First-principles data

Mo2O6·H2O (space group R3, no. 146) by r2SCAN+rVV10 => cell volume per atom 13 Å^3/atom
CaK5Rb2H4 (space group P4/mmm, no. 123) by r2SCAN => formation energy -0.2 eV/atom
Na2Au (space group I4/mmm) by PBE => cell volume per atom 24 Å^3/atom; vs experimental value: Na2Au (I4/mcm): volume = 25.31 Å³/atom (diffraction)
SnCdYb (space group P-62m, no. 189) by r2SCAN => total magnetic moment per atom 0.0 Bohr magnetons per atom
Cu2GaTe2I (space group I-4m2) by r2SCAN+rVV10 => volumetric mass density 5.94 g/cm^3, energy relative to competing phases 26 meV atom⁻¹, cohesive energy per atom 3.22 eV/atom
La2GeI2 (space group P-3m1), temperature: 300 by r2SCAN+D4 => four-phonon scattering fraction for heat-carrying modes at 300 K from the Boltzmann transport equation with r2SCAN 10 %, thermal-conductivity-weighted median phonon mean free path at 300 K from r2SCAN BTE calculations 38.5 nm
alpha-germanium(II) selenide (space group Pnma, no. 62) by r2SCAN+D4 => m*_DOS,e 0.71 mₑ, smallest splitting between the lowest and next conduction bands near the conduction band minimum 0.13 eV, minimum directional electron effective mass 0.11 mₑ, maximum directional electron effective mass 1.10 mₑ, CB to CB+1 separation ΔE at the CBM k-point 1.56 eV, hole DOS mass 1.20 mₑ
B2 MgLa by r2SCAN+rVV10 => total magnetic moment per atom 0.0 Bohr magnetons per atom
SnCa3H (space group Pm-3m, no. 221) by r2SCAN => minimum over directions of the r2SCAN phonon-limited resistivity ρ at 300 K 26.19 μΩ·cm, r2SCAN electrical resistivity anisotropy ratio (max/min) 1, electron-phonon resistivity at 77 K in the Ziman approximation 4.67 μΩ·cm, r2SCAN phonon-limited TCR at 300 K 0.38 % per K, τ_Drude (300 K, r2SCAN) 13.1 fs, intraband plasma energy at the r2SCAN level 3.78 eV
Cu2LiSi (space group Fm-3m, no. 225) by r2SCAN => current spin polarization (I_maj − I_min)/(I_maj + I_min) 0.0 %, minimum plasma energy ħω_p over all directions 7.78 eV, maximum plasma frequency over all directions 7.78 eV, product of bulk resistivity and electron mean free path 9.1 10⁻¹⁶ Ω m², ρλ figure of merit along the optimum axis 9.1 10⁻¹⁶ Ω m², worst-axis ρλ product 9.1 10⁻¹⁶ Ω m²
VO2F (space group Cc) by at 0 K, r2SCAN => max. clamped EO coefficient rij 107.70 pm/V, clamped (n³r)_max 1622.5 pm/V, maximum clamped EO figure of merit n³r/εr (εr in the field direction) 44.43 pm/V
molybdenum dioxydibromide (space group Cc, no. 9) by HSE06 => theoretical VBM–CBM gap 2.1 eV
bismuth selenide iodide (space group Pnma, no. 62) by r2SCAN+rVV10 (remark: without LO-TO splitting) => highest Γ-point phonon frequency 191 1/cm; vs experimental value: BiSeI (Pnma): highest zone-centre phonon = 181 cm⁻¹ (film, Raman)
BaAl2O7B2 (space group R32, no. 155) by a calculation of effective masses (r2SCAN on HSE06's structure, without spin-orbit coupling) => smallest principal effective mass of holes 4.31 mₑ, hole effective mass in the heaviest direction 13.47 mₑ, energy separation to the next band at the valence band maximum 0.18 eV, smallest splitting between the lowest and next conduction bands near the conduction band minimum 1.47 eV, smallest energy separation to the next band among states near the valence band maximum 0.00 eV
HgAlS2 (space group P-1) by r2SCAN+rVV10 => lowest zone-centre optical mode frequency 24 1/cm, highest phonon frequency at Γ with the non-analytical term correction 510 1/cm
ordered inverse spinel dimagnesium titanate, temperature: 300 by Boltzmann equation in r2SCAN => average lattice thermal conductivity at 300 K (r2SCAN) 12.4 W/m·K, lowest directional κL at 300 K (r2SCAN, phonon BTE) 12.14 W/m·K, anisotropy factor κ_lat(max)/κ_lat(min) at T = 300 K from the BTE with the r2SCAN meta-GGA 1.06, average frequency-normalised phonon linewidth at 300 K (Boltzmann transport, r2SCAN) 1.7 %, relative coherence contribution to the lattice thermal conductivity at 300 K (BTE, r2SCAN) 7 %
TlGaS2O8 (space group P-3, no. 147) by r2SCAN (remark: without LO-TO splitting) => highest Γ-point phonon frequency 1263 1/cm
AlBeB (space group F-43m, no. 216) by r2SCAN => hyperbolic bandwidth 0.00 eV, C* value in CIELAB colour space 5, L* value 65, color coordinate a* 0.00, b* -5, solar absorptance of a flat surface 67 %
CuK2BAs2 (space group C2/m, no. 12) by HSE06 => theoretical VBM–CBM gap 1.4 eV
BeOs2Si (space group P4/mmm, no. 123) by r2SCAN => volumetric mass density 14.76 g/cm^3, cohesive energy per atom 6.42 eV/atom, N(EF) 0.49 per eV per atom
HgP2Br2 (space group P21, no. 4) by r2SCAN+rVV10 => formation energy -0.3 eV/atom
AuMnCsTe2 (space group Cmme, no. 67) by HSE06 => theoretical minimum vertical gap between the valence and conduction bands 2.51 eV
Al3Cu3Ge8Se14 (space group C2, no. 5) by r2SCAN => volumetric mass density 4.92 g/cm^3, energy relative to competing phases 92 meV atom⁻¹, cohesive energy per atom 3.54 eV/atom
HgSeO2F (space group P-1) by HSE06 => theoretical VBM–CBM gap 4.4 eV
La2MgGeO6 (space group Fm-3m) by r2SCAN => total magnetic moment per atom 0.0 Bohr magnetons per atom
BiSb (space group Fm-3m), wavelength: 532, thickness: 10 by PBEsol => b* 0.00, C* value in CIELAB colour space 0.00, solar absorptance of a flat surface 2 %, light transmittance τv for a 10-nm-thick layer 26 %, hyperbolic bandwidth 0.00 eV
AuAlSiSe4 (space group I-4) by r2SCAN => total magnetic moment per atom 0.0 Bohr magnetons per atom
LiGeSbTe3 (space group P3m1, no. 156) by r2SCAN => ε_inf 24.33
Nd6Ti8O25 (space group C2/c) by r2SCAN, of the electrons alone, at long wavelengths => optical index n 2.320, optical anisotropy Δn 0.012
Os2LaSrN4 (space group I4/mmm, no. 139) by PBEsol => cell volume per atom 14 Å^3/atom
zinc-blende Ge0.5Si0.5 (space group F-43m, no. 216) by r2SCAN+rVV10 => m*_DOS,e 1.20 mₑ, minimum directional electron effective mass 0.29 mₑ, maximum directional electron effective mass 0.29 mₑ, CB to CB+1 separation ΔE at the CBM k-point 0.73 eV, hole DOS mass 0.95 mₑ, smallest principal effective mass of holes 0.25 mₑ
PdCd6O8 (space group Fm-3m, no. 225) by HSE06 => total magnetic moment per atom 0.0 Bohr magnetons per atom